Simulation summary

With HSE12s+SOC, we obtain for K<sub>3</sub>TeO<sub>3</sub>F<sub>3</sub> (#146) a calculated band gap of 5.11 eV.
Calculations on BaO (barium oxide) (#186) with DFT-HSE06 yield a calculated band gap of 3.51 eV. Experimentally, BaO (Fm-3m) has a band gap of 4.2 eV (single crystal).
With DFT-HSE06, we obtain for W<sub>4</sub>Si<sub>7</sub>Ge (#44) a calculated band gap of 0.00 eV.
Calculations on Cu<sub>2</sub>Ga<sub>2</sub>SSe<sub>3</sub> (#5) with HSEsol yield a calculated band gap of 1.59 eV. Experiment gives CuGaS0.5Se1.5 (alloy, I-42d) a band gap of 1.87 eV (experimental value quoted from Samanta).
Calculations on B<sub>3</sub>PAsSb (#8) (under uniaxial strain of +1.6% in the [100] direction) with GLLB-SC yield a calculated band gap of 0.90 eV.
Calculations on intermetallic TiRuAl<sub>4</sub> (#38) with r2SCAN+rVV10 yield a calculated band gap of 0.00 eV.
With r2SCAN0, we obtain for Al<sub>3</sub>InAs<sub>4</sub> (aluminum indium arsenide) (#215) (external pressure of 3 GPa) a calculated band gap of 2.98 eV.
With DFT-HSE06, we obtain for Sn4PbSi3 (R3m) (on the lattice of Sn4GeSi3) a calculated band gap of 0.00 eV.